PET-OMat-S (machine-learned potential) run on Mg2SiO4 (space group P-3m1, No. 164), +1.5% biaxial strain in the (0001) plane finished: mean lattice thermal conductivity at 300 K = 4.787 W/(m K), lattice thermal conductivity across the c axis at 300 K = 3.029 W/(m K), lattice thermal conductivity along the c axis at 300 K = 8.302 W/(m K), mean lattice thermal conductivity at 300 K with a single isotope of each element = 4.853 W/(m K); vs experiment: unstrained Mg2SiO4 (forsterite, Pnma): thermal conductivity = 5.1 W/(m K) (average value), thermal conductivity = 3 W/(m K) (ceramic, 298 K), thermal conductivity = 3.3 W/(m K) (ceramic)
PBEsol run on Ru3PtAl4 (space group Pmmm, No. 47) finished: phonon-limited resistivity at 300 K = 10.1 μΩ cm
rev-vdW-DF2 run on Pb5SSe2Te2 (space group I4mm, No. 107) finished: hole mass (harmonic mean over directions) = 0.165 m_e
PBEsol run on PbZn3Te4 (space group P-43m, No. 215) finished: formation energy = -0.24 eV/atom
r2SCAN0 run on Cd4Mg2Se5Te (space group P3m1), at 0.5 GPa finished: theoretical band gap = 1.99 eV
r²SCAN run on Ta5VCN5 (space group P3m1, No. 156) finished: phonon-limited resistivity at 300 K = 25.9 μΩ cm
PBEsol run on wurtzite BAs, -4.5% uniaxial strain along [0001] finished: theoretical band gap = 0.66 eV; vs experiment: unstrained BAs (cubic (zinc blende), F-43m): band gap = 1.82 eV (single crystal, 300 K, UV-visible absorption)
HSE06 run on Ti2InC MAX phase, -2.25% uniaxial strain along [0001] finished: lowest optical phonon at the zone centre (negative if imaginary) = 73.26 cm⁻¹